Crystal  Symmetry  Case  measured  Method  Remark  Result
orthorhombic PdCoFe₂  Cmmm, no. 65  (001) in-plane biaxial strain of +1%  -  PET-OMat-S (machine-learned potential)  -  energy relative to the unstrained cell 1.818 meV/atom; mean in-plane stress, positive in tension 2.304 GPa
La2Fe2O3S2  I4/mmm  no spin  -  AM05  doubtful: it includes the strain energy of another functional's geometry  energy relative to the ferromagnetic start 396.8 meV per Fe atom
α-PbO₂  -  under uniaxial strain of +1.6% in the [001] direction  -  GGA-PBEsol  -  energy relative to the unstrained cell 1.137 meV/atom; uniaxial stress, positive in tension 1.849 GPa
rhombohedral Ga₅NP₂As₂  R3m, no. 160  -  -  PET-OMAD-S (machine-learned potential)  -  bulk modulus 80 GPa
CsLiTeBr4Cl2  C2  -  -  GGA-PBEsol  -  elastic Debye temperature 114.5 K
PbMn2F6  P-31m  -  -  PBEsol+U  -  net moment 1.1 μB per atom
Ta7Ir  Pm-3  -  -  r²SCAN  -  calculated band gap 0.0 eV
rhombohedral Sn₂CdCa₄  R3̄m, no. 166  cell parameters taken from Ca₄ZnSn₂  -  r²SCAN  -  mean distance to the nearest neighbour 3.243 Å; mean distance from the Cd site to its 8 nearest neighbours 3.278 Å
monoclinic C₆H₁₈Si₂Se  C2/c, no. 15  -  -  r2SCAN+D3(BJ)  doubtful  hole mass (harmonic mean over directions) 6.407 m_e
CdClI  P-1  Cm order with 58% unlike pairs  -  rev-vdW-DF2  -  energy relative to the C2/m order 13.61 meV/atom
orthorhombic Ir₂TiWO₈  Cmm2, no. 35  (100) in-plane biaxial strain of +1%  -  LDA  -  energy relative to the unstrained cell 4.024 meV/atom; mean in-plane stress, positive in tension 5.986 GPa
cubic PO₂  Im3̄, no. 204  -  -  LDA  doubtful  mean electron mass 6.51 electron masses
cubic NbGaBa₂O₆  Fm3̄m, no. 225  -  -  HSE06  -  calculated band gap 4.9 eV
orthorhombic TaTiGe₂Si₂  F222, no. 22  -  -  GGA-PBEsol  -  energy of formation -0.5 eV per atom
rhombohedral TcCsI₆  R3̄m, no. 166  -  -  r²SCAN  -  density of states within about 0.2 eV of the Fermi level 1.502 states/eV per atom
monoclinic MnGaCu₂Se₄  C2, no. 5  -  -  SOGGA11  -  density of states within about 0.4 eV of the Fermi level 0.339 states/eV per atom; spin polarisation near the Fermi level 76.83 %; largest spin moment on one atom 3.829 μB
tetragonal CoZrAs  P4/nmm, no. 129  -  -  PET-OMat-S (machine-learned potential)  -  energy of formation -0.3 eV per atom
cubic CuZn₃O  Pm3̄m, no. 221  -  -  BEEF-vdW  -  density of states within about 0.2 eV of the Fermi level 0.295 states/eV per atom
wilkmanite (Ni₃Se₄)  C2/m, no. 12  -  -  LDA  -  density of states within about 0.2 eV of the Fermi level 0.531 states/eV per atom
Ag3In2  P-3m1  -  -  SevenNet-0 (machine-learned potential)  -  energy of formation 0.0 eV per atom
HgSnBi  I4mm  -  -  GGA-PBEsol  without LO-TO splitting  top optical phonon 88 cm⁻¹
C7H5Bi  Pc  -  -  HSE06+D3  -  density 3.084 g/cm³; mean distance to the nearest neighbour 1.198 Å; lattice constant a 3.613 Å; lattice constant b 6.159 Å; lattice constant c 14.46 Å; mean distance from the Bi site to its 2 nearest neighbours 2.229 Å
orthorhombic MoV₂O₈  Cmm2, no. 35  (010) in-plane biaxial strain of +2%  -  GGA-PBEsol  -  mean electron mass 0.85 electron masses
PdPtNi4B2  Amm2  -0.8% biaxial strain in the (001) plane  -  HSE06  doubtful: it relaxed to a cell whose proportions differ from the given one's by over 8%  volume 10 Å³ per atom
tetragonal SnCo₂Ti  P4/mmm, no. 123  (001) in-plane biaxial strain of +1%  SnCo2Ti (Fm-3m): net moment 0.492 μB/atom (at 5 K, by SQUID magnetometry, on a polycrystal)  PBEsol+SOC  -  net moment 0.4 μB per atom
Y3Ir2AgIn3  P-62m  at 4 GPa  -  optB88-vdW  -  calculated band gap 0.0 eV
orthorhombic AlGa₃NP₃  Amm2, no. 38  -  -  r²SCAN  -  shear modulus (Hill average) 63.83 GPa; Young's modulus (Hill average) 158.8 GPa; Poisson's ratio (Hill average) 0.244; Vickers hardness (empirical estimate) 9.638 GPa; longitudinal speed of sound in a polycrystal 6.828 km/s; transverse speed of sound in a polycrystal 3.975 km/s
Li2BaCrO4  I-42m  -  -  LC-ωPBE  without LO-TO splitting  top optical phonon 774 cm⁻¹
tetragonal FeMoTi₆  I4/mmm, no. 139  under uniaxial strain of +0.75% in the [001] direction  -  r²SCAN  -  volume 16 Å³ per atom
MgCd2Hg2Se5  C2  -  -  r²SCAN  -  hole mass (harmonic mean over directions) 0.196 m_e; energy relative to the I-4m2 order 2.216 meV/atom
AgSe  I4/m  +2.4% uniaxial strain along [001], other dimensions held  -  PET-OMAD-S (machine-learned potential)  -  energy relative to the unstrained cell 5.764 meV/atom; uniaxial stress, positive in tension 3.164 GPa
orthorhombic BaP₂O₄H₄  Ccce, no. 68  -  -  rev-vdW-DF2  -  mean electron mass 0.74 electron masses